First-principles data

Task: estimate the DFT-PBEsol result for monoclinic CN4Zr5 (C2/m, No. 12) (+3% biaxial strain parallel to (001)).
Answer: electronic density of states near the Fermi level (within about 0.2 eV) 0.304 states/eV per atom and mean in-plane stress (negative in compression) 14.69 GPa

Q: What does DFT-PBE give for orthorhombic B3MoTi (Cmcm, No. 63) (remark: doubtful: it includes the strain energy of another functional's geometry)?
A: The enthalpy of formation is -0.6 eV atom⁻¹.

Q: What does AM05 give for orthorhombic N2NbTa (Imm2, No. 44)?
A: The electronic density of states near the Fermi level (within about 0.2 eV) is 0.078 states/eV per atom.

Task: estimate the DFT-PBEsol result for α-tungsten monoboride (I4_1/amd, No. 141) (uniaxial [110] strain of -1%) (remark: doubtful: the average over energy may be far from the value at the Fermi level itself, and can even change the other way).
Answer: electronic density of states near the Fermi level (within about 0.2 eV) 0.300 states/eV per atom

Q: What does DFT-PBE give for ScGa2PO7 (Cm) (remark: doubtful)?
A: The mh* (harmonic average over directions) is 4.869 m_0.

Task: estimate the DFT-PBEsol result for orthorhombic CoSi2Ta (Pmmm, No. 47).
Answer: volumetric mass density 9.497 g/cc, mean distance to the closest neighbouring atom 2.578 Å, a 3.519 Å, unit-cell parameter b 3.770 Å, c 3.902 Å and average distance from the Ta site to its 12 nearest neighbors 2.640 Å

Task: estimate the DFT-PBE result for monoclinic Cd2SeTe (Cm, No. 8) (remark: doubtful: it includes the strain energy of another functional's geometry).
Answer: enthalpy of formation -0.5 eV atom⁻¹

Q: What does DFT-PBE give for monoclinic Al4NiPtRu2 (Pm, No. 6)?
A: The electronic density of states near the Fermi level (within about 0.2 eV) is 0.565 states/eV per atom.

Measurements on In0.5Ga0.5N (alloy, wurtzite, P63mc) find a band gap of 1.75 eV (film, 295 K, optical absorption).
Task: estimate the DFT (LDA) result for monoclinic GaInN2 (Cm, No. 8) (uniaxial [010] strain of +1%).
Answer: calculated minimum direct energy gap 0.432 eV

Task: estimate the DFT (r2SCAN) result for PdNiGeSi (Pmn21).
Answer: electronic density of states near the Fermi level (within about 0.2 eV) 0.303 states/eV per atom

Task: estimate the PET-OMat-S (machine-learned potential) result for Cs2CuInBr6 (I4/mmm) (-0.75% biaxial strain in the (110) plane).
Answer: average volume per atom 35 Å3/atom

Task: estimate the DFT-PBEsol result for a nanosheet of NbO4W.
Answer: mean distance to the closest neighbouring atom 2.023 Å, thickness excluding van der Waals radii 2.380 Å, a 2.875 Å, unit-cell parameter b 5.002 Å and average distance from the O site to its 3 nearest neighbors 2.044 Å